Within DFT-r2SCAN, ZrHfSiGe (Pmmm) is found to have an average volume per atom of 18.5 A^3/atom.

Cu3 Pt2 (I4/mmm, #139) was studied in DFT-r2SCAN, where its near-Fermi-level density of states (DOS, window half-width ≈ 0.2 eV) equals 0.559 states/eV per atom.

Mo2 Nb1 S8 W1 (Pmm2, #25) was studied in GFN1-xTB (tight binding) (remark: without LO-TO splitting), where its highest phonon wavenumber at q = 0 (without LO–TO splitting) equals 407 cm^-1.

Cu7 In1 O4 (C2/m, #12) was studied in HSE06+D3(BJ), where its calculated minimum direct band gap equals 1.342 eV.

Within DFT (LDA), Hf1 S1 Se1 (P3m1, #156) (+3% biaxial strain in the (0001) plane) is found to have an average volume per atom of 23.1 A^3/atom.

Sr2Co5Cd5 (P-6m2) (on the lattice of Sr2Pt5Cd5) was studied in DFT-PBE, where its total magnetic moment per atom equals 0.62 μ_B/atom.

Hf1 Se4 Sn1 (P-3m1, #164) (at 1.5 GPa) was studied in GW (G₀W₀@PBE), where its calculated minimum direct band gap equals 1.446 eV.

A sheet of PtO2 (-1.6% biaxial strain in its plane) was studied in DFT-PBEsol (remark: without LO-TO splitting), where its highest phonon wavenumber at q = 0 (without LO–TO splitting) equals 595 cm^-1.

barium iron tantalate (Ba2FeTaO6) (Fm-3m, #225) was studied in r2SCAN+rVV10 (remark: doubtful), where its electron effective mass equals 0.82 m0.

Hf2 Si4 V1 W1 (Pmmm, #47) was studied in DFT-r2SCAN, where its near-Fermi-level density of states (DOS, window half-width ≈ 0.2 eV) equals 0.644 states/eV per atom.

Within DFT (LDA), GaAlP2 (P-4m2) is found to have an incompressibility of 91 GPa.

Mo2 N4 Nb1 Zr1 (P2/m, #10) (+1.5% biaxial strain in the (001) plane, other dimensions held) was studied in DFT-PBE, where its near-Fermi-level density of states (DOS, window half-width ≈ 0.2 eV) equals 0.342 states/eV per atom.

Within RPBE, h-LuFeO3 (P63cm, #185) (-2.4% uniaxial strain along [0001]) is found to have a near-Fermi-level density of states (DOS, window half-width ≈ 0.4 eV) of 0.436 states/eV per atom, a near-EF spin polarization of 0.97 % and a largest atomic spin magnetic moment of 3.667 μ_B. In the lab, unstrained LuFeO3 (P63cm) shows an ordered moment of 2.84 μB (for Fe, 6 K, neutron diffraction).

Pt3 S1 Se9 V2 (P3m1, #156) was studied in PBE+D3(BJ), where its cell length a equals 3.649 angstrom, its lattice parameter c equals 25.77 angstrom, its mass per unit volume equals 7.991 g/cm³ and its average nearest-neighbor distance ⟨dNN⟩ equals 2.501 angstrom.

Ge2 Si1 Sn1 (P3m1, #156) (+2% biaxial strain in the (0001) plane) was studied in GFN1-xTB (tight binding), where its lowest optical phonon frequency at Γ (imaginary shown as negative) equals 43.69 cm^-1.

Within DFT-PBE, Fe6 Ga6 Y1 (Immm, #71) is found to have a total magnetic moment per atom of 0.84 μ_B/atom. Measurements on Fe6 Ga6 Y1 (alloy, I4/mmm) find a saturation moment per atom of 0.6615 μB (magnetization).